1. C20H18 (C2): r2SCAN+D3(BJ) shortest C nearest-neighbour distance 1.082 angstrom, longest C bond length in the first coordination shell 1.508 angstrom
2. IrRhNi2Al4 (R-3m): DFT (r2SCAN) near-Fermi-level density of states (DOS, window half-width ≈ 0.2 eV) 0.549 states/eV per atom
3. WAs (Cmcm): DFT (r2SCAN) near-Fermi-level density of states (DOS, window half-width ≈ 0.4 eV) 0.512 states/eV per atom
4. full-Heusler MnCo2Ge, (001) plane strained biaxially by +3%, remaining dimensions unchanged: hybrid DFT (HSE06) net magnetic moment μ 1.58 μB per atom; vs expt.: unstrained MnCo2Ge (Fm-3m): saturation moment per atom 1.33 μB (bulk)
5. TiHf3S6Se2 (R-3m): DFT (r2SCAN) theoretical smallest valence-to-conduction band gap at the same k-point 0.231 eV
6. Ca2CrP3 (P-1): DFT-PBEsol (remark: without LO-TO splitting) top zone-centre optical mode 458 cm⁻¹
7. CaYCo (Cmcm), spins ferromagnetic: DFT-PBEsol near-Fermi-level density of states (DOS, window half-width ≈ 0.4 eV) 1.205 states/eV per atom, degree of spin polarisation around EF -10.91 %, maximum local spin moment 0.268 μB
8. C10H8Cl2F2N2Pt (P-1), at 0.5 GPa: r2SCAN+D3(BJ) average volume per atom 11.1 Å³/atom; vs expt.: C10H8Cl2F2N2Pt (P-1) at ambient pressure: volume 11.95 Å³/atom (150 K, diffraction)
9. Cd2Zn4S2TeSe3 (Cm), [001] axis strained uniaxially by +2%: hybrid DFT (HSE06) theoretical smallest valence-to-conduction band gap at the same k-point 1.664 eV, E(ε) − E(0) 1.903 meV/atom, σ_uniaxial (tensile > 0) 1.347 GPa
10. CuGa4AlTe8 (P-42m), [001] axis strained uniaxially by -3%: DFT-PBEsol theoretical bandgap energy 0.20 eV
11. C16H14IN3S2 (P1), at 4.5 GPa: CHGNet 0.3.0+D3(BJ) (machine-learned potential) average volume per atom 8.4 Å³/atom
12. IrCoSi (P4/nmm): DFT (r2SCAN) incompressibility 274 GPa
13. Ga5P2As2Sb (R3m): GFN1-xTB (tight binding) incompressibility 61 GPa
14. Ni5Si (Pmmn), ↑↓↑↓ spin stacking of (100) planes: MS-PBEl (remark: doubtful: it includes the strain energy of another functional's geometry) total energy relative to the FM-initialised calculation 8.28 meV per Ni atom
15. Ca2SnO4 (calcium orthostannate) (Pbam), +3% (010) biaxial strain: hybrid DFT (HSE06) longest O bond length in the first coordination shell 2.517 angstrom, εzz (z normal to the (010) plane) -2.799 %
16. C13H6Cl2N3O2 (P21/c), (001) plane strained biaxially by -4.5%, remaining dimensions unchanged: rVV10 theoretical bandgap energy 0.77 eV